Relaxed structures from a DFT study of interstitial As in Te (P3121)

They can include metastable forms and reference structures, such as a clean host or a free molecule. Learned potentials proposed many of the starting structures, and made any amorphous part.

A periodic cell (AsTe54, charge +1), relaxed in r2SCAN+rVV10:
55
Lattice="-13.4167 0 0 -6.7084 -11.6192 0 -6.7084 3.8731 11.8911" pbc="T T T"
Te -9.485 -1.076 0.018
Te -14.699 -3.87 1.829
Te -12.475 0.168 1.848
Te -16.739 -7.696 1.917
Te -7.777 -7.651 1.886
Te -9.68 -3.932 1.864
Te -3.336 0.073 1.926
Te -12.219 -7.699 1.968
Te -5.471 -3.789 1.986
Te -7.625 0.061 1.991
Te -11.975 -3.567 3.707
Te -20.939 -10.3 3.767
Te -18.507 -6.681 3.87
Te -9.494 -6.693 3.906
Te -16.371 -2.802 3.851
Te -7.287 -2.782 3.925
Te -5.043 1.093 3.937
Te -14.028 -6.827 3.957
Te -9.325 1.12 3.979
As -11.691 -1.098 4.435
Te -14.058 -0.885 5.827
Te -18.548 -8.775 5.877
Te -9.547 -8.789 5.938
Te -16.372 -4.944 5.87
Te -7.344 -4.909 5.932
Te -5.107 -1.007 5.944
Te -13.998 -8.926 6.005
Te -9.49 -1.007 5.989
Te -11.815 -5.292 6.142
Te -14.57 -3.833 7.823
Te -21.104 -7.687 7.915
Te -16.738 -7.685 7.859
Te -10.009 -3.857 7.902
Te -18.941 -3.795 7.896
Te -16.569 0.088 7.941
Te -12.189 -7.694 8.008
Te -12.125 0.095 7.993
Te -7.448 0.11 8.057
Te -18.486 -6.645 9.832
Te -14.12 -6.594 9.807
Te -16.284 -2.759 9.801
Te -11.849 -2.816 9.782
Te -13.965 1.141 9.845
Te -9.514 1.088 9.761
Te -22.837 -6.705 9.915
Te -20.69 -2.751 9.856
Te -18.221 1.125 9.978
Te -7.491 2.852 11.718
Te -16.339 -4.898 11.788
Te -11.846 -4.887 11.821
Te -9.742 -1.042 11.762
Te -11.84 2.827 11.826
Te -20.717 -4.913 11.86
Te -18.39 -1.058 11.878
Te -14.074 -1.001 11.889
